Computed values

crystal & symmetry & system & functional & result & experimental value \\
\hline
Ga2TeSe & P-6m2 & -2.4% biaxial strain in the (0001) plane & LDA & elastic strain energy 10.23 meV per atom; mean in-plane stress (negative in compression) -2.702 GPa & - \\
N$_{3}$Nb$_{2}$Ta & C2/m & pressurized to 7.5 GPa & PBE & average volume per atom 10.6 A^3/atom & - \\
HfS$_{2}$Se$_{2}$V & P$\bar{3}$m1 & - & PBE+D3(BJ) & crystal density 6.244 g/cm³; average nearest-neighbor distance ⟨d$_{NN}$⟩ 2.518 Å; lattice constant a 3.486 Å; lattice constant c 11.41 Å; average of the 6 shortest interatomic distances from the Hf site 2.627 Å & - \\
TlSbPBr & R3m & +0.8% biaxial strain in the (0001) plane & PET-OMAD-S (machine-learned potential) & elastic strain energy 0.446 meV per atom; mean in-plane stress (negative in compression) 0.325 GPa & - \\
AlB2-type ScB2 & P6/mmm & +2% uniaxial strain along [11-20], other dimensions held & SevenNet-l3i5 (machine-learned potential) & elastic strain energy 4.665 meV per atom; applied uniaxial stress (σ > 0 for tension) 7.327 GPa & - \\
Mo$_{2}$TaW$_{3}$ & Cm & -2% [010] uniaxial strain & LDA & DOS near E$_{F}$ (about ±0.2 eV) 0.421 states/eV per atom; elastic strain energy 7.098 meV per atom; applied uniaxial stress (σ > 0 for tension) -7.191 GPa & - \\
Al$_{2}$N$_{3}$Sc & P3m1 & - & r2SCAN & wavenumber of the lowest-lying optical phonon at the Brillouin zone centre (negative if imaginary) 78.11 cm^-1; orientationally averaged electronic relative permittivity ε$_{r}$,∞ 5.047; mean long-wavelength refractive index 2.247; birefringence Δn (n$_{e}$ − n$_{o}$) -0.020 & - \\
MnO$_{4}$Sr$_{2}$ & I4/mmm & +1.6% (001) biaxial strain & PBE & average volume per atom 13.4 A^3/atom & unstrained MnO4Sr2 (I4/mmm): volume = 12.80 Å³/atom (diffraction) \\
ClCuMgP & Pmm2 & uniaxial ε_[100] = +1.5%, ε$_{⊥}$ = 0 & PBE & DOS near E$_{F}$ (about ±0.2 eV) 0.270 states/eV per atom; ⟨v$_{F}$⟩ 4.621 10⁵ m/s; elastic strain energy 0.752 meV per atom; applied uniaxial stress (σ > 0 for tension) 0.806 GPa & - \\
AuTm & Pm$\bar{3}$m & in the TmHg lattice & PBE+D3+U & largest on-site spin moment 1.405 μB & - \\
HfNbTi2O8 & Cmmm & - & HSE03 & largest on-site spin moment 0.396 μB & - \\
Al4In4Sb5As3 & P3m1 & - & PET-OMat-S (machine-learned potential) & heat of formation -0.16 eV atom⁻¹ & - \\